DFT results

crystal, symmetry, method, volume per atom [Å3/atom], expt.
Ta2VWN6, No. 25, r2SCAN, 9.7, -
GdPt5, No. 216, r2SCAN, 17.5, -
Ba2CuOsO6, No. 139, r2SCAN, 13.3, -
LiBeAsO3, No. 2, HSE06, 12.5, -
double perovskite LiSr2ReO6, No. 87, PBE, 12.6, -
Ca2Fe7O11, No. 12, r²SCAN+U, 10.7, -
Ag2TaNbO6, No. 14, r2SCAN, 12.1, -
MgAl2S4, No. 74, r2SCAN, 18.6, MgAl2S4 (Pnma): volume = 19.10 Å³/atom (diffraction)
CdFeI4, No. 82, r²SCAN+U+rVV10, 39.1, -
L21 Pd2HfGa, -, PBE, 16.6, -
Ni3In2, No. 51, r2SCAN, 15.1, -
rock-salt NaBr, Fm-3m, r²SCAN0, 26.2, volume = 26.64 Å³/atom (diffraction)
Lu3SiC, Pm-3m, r2SCAN, 19.9, -
PdRhO2, R-3m, PBE, 12.3, -
Ba2HoRuO6, No. 225, r2SCAN, 14.5, volume = 14.51 Å³/atom (diffraction)
Mn2TiNbO6, R3, r2SCAN, 11.1, -
Mn3O4, No. 55, r²SCAN+U, 10.2, Mn3O4 (I41/amd): volume = 11.16 Å³/atom (diffraction)
Co2TeSe, P4mm, r²SCAN+rVV10, 20.1, -
CsCrO2, No. 122, r2SCAN, 18.1, -
LaYCo4, No. 160, r2SCAN, 16.2, -
LiFe3O5, No. 1, r2SCAN, 12.7, -
ThBe2C2, No. 164, r2SCAN, 12.1, -
HgAl2O4, No. 58, r2SCAN, 10.9, -
FrTlGeBr6, No. 216, HSEsol, 32.2, -